Computed values

formula & symmetry & case & theory & V/N [Å3/atom] & expt. \\
\hline
barium fluoride & #129 & -1.5% uniaxial deformation along [110] & r²SCAN+D3(BJ)-ATM+SOC & 17.8 & unstrained BaF2 (Fm-3m): volume = 19.86 Å³/atom (diffraction) \\